## Ti3InN in Pm-3m, +1.5% uniaxial strain along [001]
MACE-MPA-0 (machine-learned potential) results
volume: 15.0 Å³ per atom

## indium orthoarsenate (InAsO4) in Cmcm
HSE results
lowest optical phonon at the zone centre (negative if imaginary): 93.02 cm⁻¹

## ErGeS in P4/nmm
MACE-MPA-0 (machine-learned potential) results
remark: without LO-TO splitting
top optical phonon: 245 cm⁻¹

## GaNaCs2H6 in Fm-3m
GGA-PBEsol results
remark: without LO-TO splitting
top optical phonon: 1376 cm⁻¹

## ZnN6 in C2, -2.4% biaxial strain in the (001) plane
HSE06+BSE results
binding energy of the lowest direct exciton: 2.076 eV
refractive index at 589 nm with excitons: 1.870

## InPd7 in I4/mmm, +2% uniaxial strain along [100]
GFN1-xTB (tight binding) results
lowest optical phonon at the zone centre (negative if imaginary): 72.55 cm⁻¹

## AlLa2SrO in P4/mmm
r²SCAN results
energy of formation: -1.38 eV per atom

## Ag2SnGeBr6 in R3, -3% uniaxial strain along [0001]
DD-r2SCANH results
computed band gap: 4.42 eV

## Ba4O3F2 in C2/m
r²SCAN results
remark: doubtful: two programs disagree under PBEsol
hole mass (harmonic mean over directions): 3.416 m_e

## palladium diphosphide (PdP2) in C2/c
r2SCAN+SOC results
computed band gap: 0.55 eV
experimental value: band gap 0.65 eV

## GaCoCuSc in F-43m
SevenNet-0 (machine-learned potential) results
shear modulus (Hill average): 12.09 GPa
Young's modulus (Hill average): 35.09 GPa
elastic constant C11: 123.8 GPa
elastic constant C12: 118.2 GPa
elastic constant C44: 28.24 GPa
Poisson's ratio (Hill average): 0.451

## BaLa3Pd in Pm-3m
mBEEF results
density of states within about 0.2 eV of the Fermi level: 2.215 states/eV per atom

## rock salt cadmium monoxide, -2.25% biaxial strain in the (110) plane
GGA-PBEsol results
volume: 12.6 Å³ per atom
experimental value: unstrained CdO (Fm-3m): volume 12.94 Å³/atom (diffraction)

## Sn2Mg2P3As in C2, +2.25% biaxial strain in the (001) plane, other dimensions held
GGA-PBEsol results
remark: without LO-TO splitting
top optical phonon: 330 cm⁻¹

## AgTi in Pmma
EAM (force field) results
volume: 17.7 Å³ per atom
experimental value: AgTi (P4/mmm): volume 17.17 Å³/atom (diffraction)

## BiSb3O8 in C2, +2% biaxial strain in the (001) plane
r²SCAN results
static permittivity: 21.6

## hexagonal lanthanum sesquioxide, +0.75% uniaxial strain along [1-100]
GGA-PBEsol results
energy relative to the unstrained cell: 0.242 meV/atom
uniaxial stress, positive in tension: 0.675 GPa

## MgTaPt2 in Pmm2
PET-OMAD-S (machine-learned potential) results
volume: 15.8 Å³ per atom

## AlNiY in P-62m
r²SCAN results
energy of formation: -0.60 eV per atom

## TiMoS4 in R3m, -0.8% uniaxial strain along [1-100]
r2SCAN+D3(BJ) results
mean transverse strain: 0.184 %

## RuNb2Ti2 in R-3m
GGA-PBEsol results
density of states within about 0.4 eV of the Fermi level: 1.093 states/eV per atom
shear modulus (Hill average): 50.51 GPa
Young's modulus (Hill average): 138.4 GPa
elastic constant C11: 236.5 GPa
elastic constant C12: 131.7 GPa
elastic constant C13: 153.8 GPa

## Sn3S4Se2 in C2/m
rVV10 results
lowest optical phonon at the zone centre (negative if imaginary): 43.68 cm⁻¹

## AlPSiS in P3m1
AFQMC results
cohesive energy: 4.352 eV/atom

## Al6InSb7 in R3m
HSE results
computed band gap: 1.44 eV